Simulation summary

Crystal; Space group; System; Method; Remark; Result; expt.
ZrGeTe; P4/nmm; -1.2% axial strain in the [001] direction; r²SCAN+rVV10; -; "elastic strain energy 0.907 meV/atom; axial stress under uniaxial loading (tensile positive) -1.229 GPa"; -
Co2Cu3; R-3m; -; DFT (PBEsol); -; "a-axis length 2.485 Å; lattice constant c 30.71 Å; calculated density 9.360 g/cc; avg. NN distance rNN 2.443 Å"; -
Ag2CuSn; P21/m; -; DFT (r2SCAN); -; electronic density of states near the Fermi level (within about 0.2 eV) 0.243 states/eV per atom; -
strontium stannate; Imma; -; rigid-ion Morse (force field); -; average volume per atom 13.4 Å3/atom; SrSnO3 (Pnma): volume 13.13 Å³/atom (diffraction)
K2NaGaAs2; Ibam; -3% isotropic strain within the (001) plane; SCAN; doubtful; CBM effective mass 0.16 mₑ; -
TiVCu3Pb3; P4mm; -; MS2; -; net magnetization 0.36 Bohr magnetons per atom; -
Mg3CdZn4S8; Pm; -; MACE-MPA-0 (machine-learned potential); -; incompressibility 61 GPa; -
Rb2TaNbO6; P4/mmm; on the lattice of K2TaNbO6; DFT (PBEsol); without LO-TO splitting; maximum zone-center phonon frequency (no LO-TO splitting) 808 cm-1; -
ZrTi4Nb3N8; R3m; +2% uniaxial strain along [0001]; DFT-LDA; -; "electronic density of states near the Fermi level (within about 0.4 eV) 0.399 states/eV per atom; elastic strain energy 4.479 meV/atom; axial stress under uniaxial loading (tensile positive) 7.048 GPa"; -
cubic tin monophosphide; -; -4.5% axial strain in the [001] direction; vdW-DF2; -; lowest zone-centre optic mode frequency (negative when imaginary) -105.4 cm-1; -
Zr4Co7Ge6; Im-3m; +0.5% axial strain in the [110] direction; DFT (PBE); -; "calculated density 8.207 g/cc; avg. NN distance rNN 2.520 Å; minimum first-shell coordination distance d_min of Co 2.432 Å; longest Co bond length in the first coordination shell 2.520 Å; mean ε_trans -0.119 %"; -
SrCoTl4; Cmcm; -; DFT (PBE); -; maximum site-projected spin moment 1.010 μ_B; -